DFT results

Task: estimate the rVV10 result for C17H22B10 (P-1) (at 1 GPa).
Answer: lattice constant b 11.52 Å, density 1.338 g/cm³, mean distance to the nearest neighbour 1.170 Å, shortest distance from H to its first shell of neighbours 1.085 Å and longest distance from H to its first shell of neighbours 1.190 Å
Experiment gives C17H22B10 (P-1) a = 6.971, b = 11.76, c = 12.98 Å (single crystal, 293 K, single-crystal X-ray diffraction, on the paper's own axes).

Q: What does r²SCAN+D3(BJ) give for C8H6N2O2Se4 (No. 2) (+1.6% biaxial strain in the (100) plane)?
A: The lattice constant b is 6.091 Å, the lattice constant c is 10.81 Å, the density is 2.722 g/cm³, the mean distance to the nearest neighbour is 1.320 Å, the shortest distance from N to its first shell of neighbours is 1.359 Å and the longest distance from N to its first shell of neighbours is 1.456 Å.

Q: What does r²SCAN+D3(BJ) give for C6H10N22O4 (No. 2) (remark: doubtful)?
A: The lattice constant b is 8.132 Å.
Measurements on it find a = 6.389, b = 8.242, c = 8.439 Å (single crystal, 173 K, single-crystal X-ray diffraction, on the paper's own axes).

Task: estimate the HSE06+D3 result for C30H20 (P-1) (at 2 GPa) (remark: doubtful: two programs disagree under rVV10).
Answer: lattice constant b 10.29 Å

Task: estimate the r²SCAN+D3(BJ) result for C48H20Cl4 (No. 2) (at 2 GPa).
Answer: lattice constant b 13.66 Å, density 1.849 g/cm³, mean distance to the nearest neighbour 1.239 Å, shortest distance from H to its first shell of neighbours 1.070 Å, longest distance from H to its first shell of neighbours 1.083 Å and change in volume -11.13 %
In experiments on C48H20Cl4 (P-1), a = 4.074, b = 14.151, c = 14.771 Å (single crystal, 200 K, single-crystal X-ray diffraction, on the paper's own axes).

Task: estimate the HSE06+D3 result for C2H6Zn (P21/c) (at 2 GPa) (remark: doubtful: two programs disagree under rVV10).
Answer: lattice constant b 6.599 Å
In experiments on C2H6Zn (P21/c), b = 7.497 Å (single crystal, 150 K, single-crystal X-ray diffraction, on the paper's own axes).

Q: What does r2SCAN meta-GGA give for C12H30I4N2 (No. 12) (remark: doubtful: two programs disagree under PBEsol)?
A: The lattice constant b is 7.537 Å and the lattice constant c is 5.952 Å.
Experiment gives it a = 25.963, b = 7.559, c = 5.826 Å (single crystal, 295 K, single-crystal X-ray diffraction, on the paper's own axes).

Q: What does HSE06 hybrid DFT give for a two-dimensional crystal of GaB3N2P2 (-2% uniaxial strain in its plane, at right angles to a shortest lattice vector)?
A: The lattice constant b is 5.144 Å, the mean distance to the nearest neighbour is 1.610 Å, the height between the outermost atoms is 3.452 Å, the shortest distance from N to its first shell of neighbours is 1.376 Å and the longest distance from N to its first shell of neighbours is 1.415 Å.

Q: What does HSE06 hybrid DFT give for Ag2AsOF5 (Imm2)?
A: The lattice constant b is 7.846 Å, the density is 4.133 g/cm³ and the mean distance to the nearest neighbour is 1.856 Å.

Q: What does HSE06+D3 give for CS2 (No. 64) (at 1 GPa)?
A: The lattice constant b is 5.304 Å, the lattice constant c is 9.123 Å, the density is 1.686 g/cm³, the mean distance to the nearest neighbour is 1.541 Å, the shortest distance from C to its first shell of neighbours is 1.541 Å and the longest distance from C to its first shell of neighbours is 1.541 Å.
Measurements on CS2 (Cmce) find a = 6.344, b = 5.524, c = 8.997 Å (single crystal, 143 K, single-crystal X-ray diffraction, on the paper's own axes). Measurements on CS2 (Cmce) at ambient pressure find a density of 1.554 g/cm³.

Q: What does r²SCAN+rVV10 give for Ge2Sn2TeSSe2 (Cm) (at 0.5 GPa)?
A: The lattice constant b is 4.056 Å, the lattice constant c is 8.707 Å, the density is 5.660 g/cm³, the mean distance to the nearest neighbour is 2.630 Å, the shortest distance from Sn to its first shell of neighbours is 2.633 Å and the longest distance from Sn to its first shell of neighbours is 3.226 Å.

Q: What does r2SCAN meta-GGA give for AgC5N6H3 (No. 14) (+1.2% uniaxial strain along [001])?
A: The lattice constant b is 12.48 Å, the lattice constant c is 14.67 Å, the density is 2.616 g/cm³, the mean distance to the nearest neighbour is 1.293 Å, the shortest distance from H to its first shell of neighbours is 1.082 Å and the longest distance from H to its first shell of neighbours is 1.085 Å.
Experiment gives AgC5N6H3 (P21/c) a = 3.546, b = 12.373, c = 14.679 Å (single crystal, single-crystal X-ray diffraction, on the paper's own axes).